compound & symmetry & system & functional & remark & result & lab value \\
\hline
D03 Fe$_{3}$Ge & - & - & MGGAC & - & magnetization M 1.9 Bohr magnetons per atom & saturation moment per atom 1.323 μB (saturation magnetisation) \\
ZrCaO$_{3}$ & R$\bar{3}$, No. 148 & - & HSE & - & calculated widest band gap in the vicinity of the Fermi level 6.546 eV; calculated ε(lowest unoccupied) − ε(highest occupied) 6.546 eV & - \\
AgY$_{2}$Mg & P4/mmm, No. 123 & - & r²SCAN & - & formation enthalpy -0.2 eV/atom & - \\
Nb2BGe & P63/mmc & neutral Ge-on-B antisite, 32-atom cell, from the pure elements & WC & doubtful: it includes the strain energy of another functional's geometry & formation energy 2.2 eV & - \\
A15 PtMo$_{3}$ & Pm$\bar{3}$n, No. 223 & - & GGA-PBEsol & - & average DOS within approximately ±0.4 eV of the Fermi level 0.986 states/eV per atom & - \\
(110) RhAgCs$_{2}$F$_{6}$ surface & Fm$\bar{3}$m, No. 225 & 12.4 Å film & GGA-PBEsol & - & E$_{vac}$ − E$_{VBM}$ 5.0 eV & - \\
α-Pd$_{3}$Nb & - & Re$_{\mathrm{Nb}}$, 1 in 9 & SOGGA11 & - & substitution energy E$_{sub}$ 2.2 eV & - \\
BiHg$_{5}$Te$_{6}$ & P1, No. 1 & close pair & HSE & - & calculated ε(lowest unoccupied) − ε(highest occupied) 0.000 eV & - \\
Sr2Ir4InGe3 & P-4m2 & - & r²SCAN & - & average DOS within approximately ±0.4 eV of the Fermi level 0.417 states/eV per atom & - \\
IrYGe & Pnma, No. 62 & - & GGA-PBEsol & - & V/N 18 Å3/atom & - \\
AlSiS$_{3}$ & P$\bar{3}$1m, No. 162 & - & BEEF-vdW & - & V/N 20 Å3/atom & - \\
In$_{3}$Sc$_{2}$YSe$_{6}$ & C2/m, No. 12 & Cl$_{\mathrm{Se}}$ (site 1 of 2), 1 in 18 & r²SCAN & doubtful: the cells may differ in a second way, such as a distortion that only some of them made, so their differences needn't come from the stated change & cell length a 6.850 angstrom; b 11.85 angstrom; c lattice constant 8.341 angstrom; average distance from the impurity site to the 6 nearest atoms 3.195 angstrom; change in average atomic volume 2.550 % & - \\
(001) NiPdY$_{4}$ surface & C2/c, No. 15 & 10.2 Å film & r²SCAN & - & average DOS within approximately ±0.2 eV of the Fermi level 1.068 states/eV per atom & - \\
Ag$_{3}$Mg & - & (0001)-cut slab, about 7 Å thick & GGA-PBEsol & - & vacuum work function 4.3 eV & - \\
ZnNi$_{4}$U & F$\bar{4}$3m, No. 216 & neutral V$_{\mathrm{Zn}}$, 24-atom cell, from the pure elements & r²SCAN & - & formation energy 1.3 eV & - \\
(100) VNb$_{5}$ surface & C2/m, No. 12 & 4.8 Å film & GGA-PBEsol & - & vacuum work function 3.8 eV & - \\
InAg$_{2}$CuP$_{2}$O$_{8}$ & C2/m, No. 12 & - & GAM & doubtful: it includes the strain energy of another functional's geometry & mixing energy relative to Ag$_{3}$InP$_{2}$O$_{8}$ and Cu$_{3}$InP$_{2}$O$_{8}$ in the C2/m structure -21.75 meV per atom & - \\
Sc$_{6}$Se$_{2}$S$_{3}$ & C2/m, No. 12 & P$_{\mathrm{S}}$ (site 2 of 2), 1 in 9 & r²SCAN+SOC & - & average DOS within approximately ±0.4 eV of the Fermi level 0.500 states/eV per atom & - \\
SrYAu2Zn2 & P-3m1 & (11-20) surface, 6.8 Å film & vdW-DF2 & doubtful & average DOS within approximately ±0.2 eV of the Fermi level 0.864 states/eV per atom & - \\
(010) Rh$_{2}$S$_{3}$ surface & Pbcn, No. 60 & 11.9 Å film & HISS & - & electron affinity (EA) 5.5 eV & - \\
Ac4O4Br3Cl & I4mm & - & HLE17 & - & m$_{e}$* 0.70 m₀ & - \\
VTi$_{3}$B$_{4}$ & Cm, No. 8 & - & GGA-PBEsol & doubtful: it relaxed to a cell whose proportions differ from the given one's by over 8% & average DOS within approximately ±0.4 eV of the Fermi level 0.488 states/eV per atom; mixing energy relative to VB and TiB in the Cmcm structure 7.134 meV per atom & - \\
(110) Cu$_{3}$Ag$_{2}$F$_{8}$ surface & C2/m, No. 12 & 15.3 Å film & PBEsol+U & doubtful: the cells may differ in a second way, such as a distortion that only some of them made, so their differences needn't come from the stated change & E$_{vac}$ − E$_{VBM}$ 6.7 eV & - \\
Au$_{4}$PdSc & C2/m, No. 12 & - & PET-OMAD-S (machine-learned potential) & - & polycrystalline shear modulus in the Voigt-Reuss-Hill approximation 44.10 GPa; isotropic Young's modulus in the Voigt–Reuss–Hill (VRH) scheme 121.0 GPa; Poisson's ratio ν$_{H}$ in the Hill approximation 0.371; longitudinal sound velocity v$_{l}$ (polycrystalline) 3.724 km/s; polycrystalline transverse sound velocity 1.685 km/s; elastic-constant Debye temperature T$_{D}$ 221.1 K & - \\
La6RuNi4Al3Sn & P-6m2 & - & rSCAN & - & average DOS within approximately ±0.4 eV of the Fermi level 0.797 states/eV per atom & - \\
In3GaP2Sb2 & Pm & neutral In vacancy (site 1 of 3), 32-atom cell & r²SCAN+D3(BJ)+SOC & - & average DOS within approximately ±0.4 eV of the Fermi level 0.163 states/eV per atom & - \\
ordered Sn$_{1.5}$Ge$_{3.5}$C & Cm, No. 8 & Si$_{\mathrm{Sn}}$ (site 1 of 3), 1 in 9 & SCAN+rVV10 & - & average DOS within approximately ±0.4 eV of the Fermi level 0.144 states/eV per atom & - \\
Al$_{2}$CuAg$_{2}$ & R3m, No. 160 & Ni$_{\mathrm{Cu}}$, 1 in 7 & r²SCAN & - & substitution energy E$_{sub}$ -0.2 eV & - \\
ordered NaCl$_{0.8}$Br$_{0.2}$ & C2/m, No. 12 & - & HISS & - & calculated minimum direct band gap 6.392 eV & - \\
La8As5P & I-4 & neutral La vacancy (3-fold site), 28-atom cell & r²SCAN & - & average DOS within approximately ±0.4 eV of the Fermi level 0.769 states/eV per atom & - \\
(100) CoSc$_{5}$ surface & C2/m, No. 12 & 5.1 Å film & HSEsol & - & average DOS within approximately ±0.2 eV of the Fermi level 0.940 states/eV per atom & - \\
PbLi$_{2}$O$_{3}$ & - & (010)-cut slab, about 14 Å thick & vdW-DF-cx & - & E$_{vac}$ − E$_{VBM}$ 5.3 eV & - \\